When NbO₂ (space group I4₁/amd, No. 141) (-3% (001) biaxial strain) is calculated with DFT-PBEsol, the volume is 11.0 Å³/atom. When unstrained NbO2 (I41/a) is measured, the volume is 11.71 Å³/atom (diffraction). When Fe3Si (space group Fm-3m) is calculated with DFT-PBEsol, the volume is 10.7 Å³/atom. Measurements on Fe3Si (Fm-3m) find a volume of 11.24 Å³/atom (diffraction). When 6H-SiC (initial symmetry P63mc, configuration 1) is calculated with DFT-r2SCAN, the volume is 10.3 Å³/atom. Measurements on it find a volume of 10.36 Å³/atom (6-layer polytype, diffraction). We ran DFT-PBE on Ga3AlN4 (space group P3m1) and found that its volume is 11.5 Å³/atom. We ran DFT-PBEsol on zinc blende InP and found that its volume is 25.4 Å³/atom. Measurements on it find a volume of 25.27 Å³/atom (diffraction). We ran r2SCAN+rVV10 on Pb3Zr2TiO9 (space group Amm2) and found that its volume is 13.8 Å³/atom. We ran DFT (LDA) on B1 LiBr and found that its volume is 18.8 Å³/atom. When it is measured, the volume is 20.81 Å³/atom (diffraction). When Si₃GeO₈ (space group R-3, No. 148) (+3% (0001) biaxial strain) is calculated with DFT-PBEsol, the volume is 8.0 Å³/atom. When In₂BP₂As (space group P3m1, No. 156) is calculated with MACE-MPA-0 (machine-learned potential), the volume is 22.5 Å³/atom. We ran DFT-r2SCAN on Cs₂AlGaS₄ (space group C2, No. 5) (+2.4% (001) biaxial strain) and found that its volume is 32.6 Å³/atom. When Ag2Cu3InSn2 (space group Pm) is calculated with PET-OMAD-S (machine-learned potential), the volume is 17.5 Å³/atom. When In₇P₄As₂Sb (space group Cm, No. 8) is calculated with SevenNet-l3i5 (machine-learned potential), the volume is 28.6 Å³/atom. When GaAlBi₂ (space group P3m1, No. 156) is calculated with DFT-PBEsol, the volume is 31.8 Å³/atom. We ran DFT-PBEsol on Mg₂Cd₃S₄Se (space group R3m, No. 160) and found that its volume is 24.8 Å³/atom. We ran DFT-PBE on LiAgCl₂ (space group P4/mmm, No. 123) and found that its volume is 19.1 Å³/atom. When rock salt SrSe (space group Fm-3m, No. 225) (external pressure of 4 GPa) is calculated with DFT-r2SCAN, the volume is 28.7 Å³/atom. Experimentally, SrSe (Fm-3m) at ambient pressure has a volume of 30.23 Å³/atom (diffraction). We ran SevenNet-l3i5 (machine-learned potential) on MnTiO₃ (space group R3c, No. 161) and found that its volume is 11.1 Å³/atom. In experiments on MnTiO3 (R-3), the volume is 10.89 Å³/atom (diffraction). When Li₂TaNbO₆ (space group R-3, No. 148) (-2.4% (0001) biaxial strain) is calculated with DFT-PBEsol, the volume is 10.2 Å³/atom. We ran PET-MAD-S 1.6 (machine-learned potential) on CdAlGaTe₄ (space group I-4, No. 82) and found that its volume is 32.9 Å³/atom. We ran SCAN on NbAs (space group I4₁md, No. 109) (+1% (110) biaxial strain) and found that its volume is 17.8 Å³/atom. As measured, unstrained NbAs (I41md) has a volume of 17.39 Å³/atom (diffraction). When Se (space group P3₁21, No. 152) is calculated with r2SCAN+D3(BJ) (remark: doubtful: it relaxed to a cell whose proportions differ from the given one's by over 8%), the volume is 26.8 Å³/atom. In the lab, it shows a volume of 27.10 Å³/atom (diffraction). When Ta₂Nb₂AsP₃ (space group Pmm2, No. 25) (+2.4% uniaxial strain parallel to [100]) is calculated with DFT-PBEsol, the volume is 16.0 Å³/atom. When Sc2InN3 (space group Immm) is calculated with DFT-PBE, the volume is 12.0 Å³/atom. We ran DFT-PBE on SnGe5N8 (space group R-3m) and found that its volume is 10.8 Å³/atom. We ran PET-OMAD-S (machine-learned potential) on HfCo₂ (space group Fd-3m, No. 227) and found that its volume is 12.9 Å³/atom. Experimentally, it has a volume of 13.68 Å³/atom (diffraction). When SnSi₃C₂Ge₂ (space group Pm, No. 6) is calculated with DFT (LDA), the volume is 15.1 Å³/atom. We ran SevenNet-0 (machine-learned potential) on baddeleyite-type TiO₂ (space group P2₁/c, No. 14) and found that its volume is 9.9 Å³/atom. As measured, TiO2 (P21/c) has a volume of 8.68 Å³/atom (diffraction). When Bi₃SbTe₆ (space group R3m, No. 160) (-1.5% (0001) biaxial strain) is calculated with DFT (LDA), the volume is 32.3 Å³/atom. When Ag3Cu3SnSb (space group Pmm2) is calculated with PET-OMat-S (machine-learned potential), the volume is 17.3 Å³/atom. When Cs₂FCl (space group P4/mbm, No. 127) is calculated with DFT-PBEsol, the volume is 30.7 Å³/atom. When Pd3Ni3GeSi2 (space group P-6) (+0.8% biaxial strain in the (0001) plane) is calculated with DFT-PBEsol, the volume is 12.7 Å³/atom. We ran DFT-r2SCAN on Mg₂Cd₄S₃Se₃ (space group P3m1, No. 156) (external pressure of 6 GPa) and found that its volume is 24.0 Å³/atom.